r2SCAN meta-GGA gives Sc₄BiSb₃Se₄ (I4mm) a mean atomic volume of 25 Å3/atom. MACE-MPA-0 (machine-learned potential) predicts that AuGaSe₂O₈ (C2/m) (remark: doubtful: it relaxed to a cell whose proportions differ from the given one's by over 8%) has a mean atomic volume of 18 Å3/atom. PET-OMat-S (machine-learned potential) gives ScAlGa (I4/mmm) a mean atomic volume of 19 Å3/atom. PET-OMat-S (machine-learned potential) predicts that Mg₂Rh₂P (P4/mbm) has a mean atomic volume of 16 Å3/atom. HSE06 hybrid DFT predicts that MnBiSbO₆ (P312) has a mean atomic volume of 13 Å3/atom. TM gives dimolybdenum nitride (P6₃/mmc) a mean atomic volume of 12 Å3/atom. Measurements on Mo2N (I41/amd) find a volume of 11.76 Å³/atom (diffraction). r2SCAN meta-GGA predicts that LuAl₃O₆ (R3) has a mean atomic volume of 10 Å3/atom. r2SCAN meta-GGA predicts that ordered Ba₀.₂Ca₀.₈O (C2/m) has a mean atomic volume of 15 Å3/atom. HSE06 hybrid DFT gives ordered Sc₂P₀.₅As₀.₅Bi (P2/m) a mean atomic volume of 23 Å3/atom. HSE06 hybrid DFT gives In₄Al₃As₂P₅ (R3m) a mean atomic volume of 24 Å3/atom. WC predicts that Mo₃W₂Al (P4/mmm) has a mean atomic volume of 16 Å3/atom. r2SCAN meta-GGA gives ordered AlP₀.₆As₀.₄ (Cm) a mean atomic volume of 21 Å3/atom. DFT (PBEsol) predicts that silver thioaluminate (P3m1) (-0.8% biaxial strain in the (11-20) plane) has a mean atomic volume of 18 Å3/atom. Experimentally, unstrained AgAlS2 (P3m1) has a volume of 18.14 Å³/atom (diffraction). r2SCAN meta-GGA gives CdRhF₆ (R3̄) a mean atomic volume of 14 Å3/atom. DFT-LDA gives Hf₂CB (I4₁/amd) a mean atomic volume of 13 Å3/atom. MS-B86bl predicts that SrPdAs (P63/mmc) has a mean atomic volume of 24 Å3/atom. SevenNet-l3i5 (machine-learned potential) gives KMg₄SbBi₂ (P4/mmm) a mean atomic volume of 32 Å3/atom. r2SCAN+SOC gives NbW₂MoC₄ (Cmm2) a mean atomic volume of 11 Å3/atom. SevenNet-0 (machine-learned potential) predicts that BaCaOS (P6₃mc) has a mean atomic volume of 26 Å3/atom. HSE06 hybrid DFT predicts that CV2 (P-3m1) (-2.4% uniaxial strain along [11-20]) has a mean atomic volume of 10 Å3/atom. In experiments on unstrained CV2 (Pbcn), the volume is 10.99 Å³/atom (diffraction). PET-OMat-S (machine-learned potential) gives ordered ZnS₀.₂₅Se₀.₇₅ (P3m1) (at 6 GPa) a mean atomic volume of 21 Å3/atom. DFT (PBEsol) predicts that Sc₂Au₂CdCu (I4/mmm) has a mean atomic volume of 18 Å3/atom. BLYP gives Mg₅VO₆ (C2/m) a mean atomic volume of 10 Å3/atom. DFT (PBEsol) predicts that Sc₆CuP₂ (P6̄2m) has a mean atomic volume of 18 Å3/atom.